First-principles data

Formula & Space group & Case & Functional & Remark & Result & experiment \\
\hline
zinc thioaluminate (ZnAl2S4) & - & nanosheet & GGA-PBEsol & without LO-TO splitting & highest optical phonon frequency at Γ 578 cm-1 & - \\
monoclinic Li3S5SeV3 & Cm & (001) biaxial strain, ε∥ = +1.5%, ε⊥ = 0 & GGA-PBE & - & electronic density of states near the Fermi level (within about 0.4 eV) 0.515 states/eV per atom & - \\
rhombohedral Li2O6WZr & R3 & - & mBJ & doubtful & hole conductivity effective mass (directional harmonic mean) 2.721 mₑ & - \\
wurtzite zinc sulfide & - & - & Stillinger-Weber (force field) & without LO-TO splitting & highest optical phonon frequency at Γ 473 cm-1 & ZnS (F-43m): highest zone-centre phonon = 277.5 cm⁻¹ (16 K, Raman scattering) \\
rhombohedral Al2O6SrZr & R32 & 12 GPa & rigid-ion Morse (force field) & - & V/N 10 Å³/atom & - \\
hexagonal NaPZn & P6_3mc & - & BLYP & - & bulk modulus 32 GPa & - \\
monoclinic bismuth titanate (Bi4Ti3O12) & C2/m & 8 GPa & HSEsol & - & computed electronic band gap 3.4 eV & Bi4Ti3O12 (phase not stated) at ambient pressure: band gap = 3.1 eV \\
PdCu5 & C2/m & -0.8% biaxial strain in the (010) plane & PBE+SOC & - & computed electronic band gap 0.0 eV & - \\
rhombohedral Fe3GeSn & R3m & -2.25% (0001) biaxial strain & GGA-PBE & - & lattice constant a 5.067 angstrom; lattice constant c 19.57 angstrom; crystallographic density Dx 8.219 g/cc; mean nearest-neighbour (NN) spacing 2.519 angstrom; minimum first-shell distance around Sn 2.543 angstrom; maximum distance from Sn to its first-shell neighbors 2.788 angstrom & - \\
cubic HfO6Pb2Zr & Fm-3m & - & GGA-PBE & doubtful: it includes the strain energy of another functional's geometry & heat of formation -2.5 eV atom⁻¹ & - \\
W2MoO9 & Cmmm & - & PET-OMAD-S (machine-learned potential) & - & bulk modulus 173 GPa & - \\
cubic tungsten trisulfide (WS3) & Pm-3m & +1.5% (001) biaxial strain & GFN1-xTB (tight binding) & without LO-TO splitting & highest optical phonon frequency at Γ 430 cm-1 & - \\
orthorhombic Ge11Sn5 & Pmm2 & -1.5% (010) biaxial strain & GGA-PBEsol & - & electronic density of states near the Fermi level (within about 0.4 eV) 0.069 states/eV per atom; total energy per atom referenced to zero strain 4.365 meV atom⁻¹; direction-averaged in-plane stress σip (positive for tension) -1.786 GPa & - \\
HfZrCN & R3m & -2.4% biaxial strain in the (0001) plane & revTPSS & - & electronic density of states near the Fermi level (within about 0.2 eV) 0.241 states/eV per atom; Fermi velocity averaged over the Fermi surface 8.602 10⁵ m/s & - \\
cubic lithium zinc nitride (LiZnN) & F-43m & - & B3PW91 & - & computed electronic band gap 1.8 eV & band gap = 1.91 eV (at an unstated temperature) \\
spinel zinc aluminum selenide & - & - & r²SCAN & - & computed Eg^dir 2.193 eV & ZnAl2Se4 (I-4): band gap = 3.52 eV (13 K, optical energy gap) \\